Calculated properties

According to GGA-PBE, barium diselenide (Cmcm) has a V/N of 36.7 Å³/atom. Experimentally, BaSe2 (C2/c) has a volume of 33.10 Å³/atom (diffraction).

According to MACE-MPA-0 (machine-learned potential), Hg2SbBr (P3m1) (remark: without LO-TO splitting) has a maximum zone-center phonon frequency (no LO-TO splitting) of 105 cm^-1.

At the r²SCAN level, ZrSn2PtSe8 (C2/m) shows a ΔHf of -0.66 eV/atom.

According to rev-vdW-DF2, AlB2P3 (P3m1) (remark: doubtful: the average over energy may be far from the value at the Fermi level itself, and can even change the other way) has a DOS near EF (about ±0.4 eV) of 0.206 states/eV per atom.

According to PBE+D3, α-sodium aluminum dioxide (R-3m) (biaxial ε∥ = +1.2%, (0001) plane) has a V/N of 9.7 Å³/atom.

At the PET-OMat-S+D3(BJ) (machine-learned potential) level, In5GaPAs5 (P3m1) (biaxial ε∥ = -1.5%, (0001) plane) shows a V/N of 26.6 Å³/atom.

According to PBE+D3(BJ), Li3LaBi2 (P-3m1) (biaxial ε∥ = +1%, (0001) plane) has a lowest zone-centre optic mode frequency (negative when imaginary) of 66.48 cm^-1.

According to GGA-PBEsol, GaAlNSb (R3m) (remark: doubtful) has an average band velocity magnitude at EF of 4.997 10⁵ m/s.

At the LDA level, VSnS4 (P2/m) (remark: not the ground state) shows a DOS near EF (about ±0.4 eV) of 0.546 states/eV per atom and a maximum site-projected spin moment of 0.568 μB.

At the GGA-PBEsol level, WCu (R-3m) shows a ΔHf of 0.42 eV/atom.

At the r²SCAN level, Ca2TiSnO6 (P4/mmm) (remark: doubtful) shows a harmonic average of the effective mass of holes over crystal directions of 1.157 m0.

At the PET-OMat-S (machine-learned potential) level, silver antimony disulfide (R3m) shows a C44 of 4.08 GPa, a Poisson's ratio (Voigt–Reuss–Hill average) of 0.413, a longitudinal sound velocity vl (polycrystalline) of 3.664 km s⁻¹, a transverse acoustic velocity vT in polycrystalline form of 1.407 km s⁻¹ and a Debye temperature from elastic constants of 164.3 K.

According to GGA-PBEsol, CuZn6O7 (R3m) has a mass density of 5.767 g/cm^3, a mean nearest-neighbour distance of 1.960 angstrom, an a of 3.211 angstrom, a lattice constant c of 54.94 angstrom and an average nearest-neighbor distance at the 4-coordinate Cu site of 1.954 angstrom.

According to revTPSS, Ni3Pd3Sb2 (I-4m2) (remark: doubtful: it includes the strain energy of another functional's geometry) has a ΔHf of -0.29 eV/atom.

According to GGA-PBE, Y2InSn5 (I4/mmm) has a C33 of 74.54 GPa, a C44 of 29.89 GPa, a Poisson's ratio (Voigt–Reuss–Hill average) of 0.349, a longitudinal sound velocity vl (polycrystalline) of 3.434 km s⁻¹, a transverse acoustic velocity vT in polycrystalline form of 1.654 km s⁻¹ and a Debye temperature from elastic constants of 186.5 K.

According to GGA-PBE, zinc blende gallium monophosphide has a total (electronic + ionic) dielectric constant of 12.9. In the lab, it shows a static permittivity of 11.1 (zincblende, 300 K).

According to PBE+D3(BJ), ordered W0.75Mo0.25Te2 (Pm) (-3% [100] uniaxial strain) has a first-shell Te bond distance (max.) of 2.801 angstrom and an avg. transverse strain εT of 1.214 %.

According to r²SCAN, ordered PtGe0.25Si0.75 (Pm) (+2.4% [100] uniaxial strain) has a DOS near EF (about ±0.2 eV) of 0.233 states/eV per atom.

According to r²SCAN+rVV10, Pt7NiGeSi7 (Pm) (+2.4% [010] uniaxial strain) has a DOS near EF (about ±0.4 eV) of 0.247 states/eV per atom, a strain energy of 3.977 meV atom⁻¹ and a stress along the uniaxial loading direction (positive for tension) of 3.638 GPa.

At the GGA-PBEsol level, Ga3SbAs2 (P3m1) (remark: without LO-TO splitting) shows a maximum zone-center phonon frequency (no LO-TO splitting) of 257 cm^-1.

According to optB86b-vdW, Mg3Cu2P2S (P4/mmm) (remark: doubtful: it includes the strain energy of another functional's geometry) has a ΔHf of -0.62 eV/atom.

At the GGA-PBE level, KGdIr2Se6 (P4/mmm) (+2.4% (001) biaxial strain, out-of-plane dimension fixed) shows a mean nearest-neighbour distance of 2.695 angstrom, a shortest Se–X distance (X in the first shell) of 2.398 angstrom and a first-shell Se bond distance (max.) of 3.493 angstrom.

At the r²SCAN level, pyrite-type palladium diarsenide (remark: without LO-TO splitting) shows a maximum zone-center phonon frequency (no LO-TO splitting) of 266 cm^-1.

At the PET-MAD-S 1.6 (machine-learned potential) level, HfSi4C5 (I-4) shows a V/N of 11.3 Å³/atom.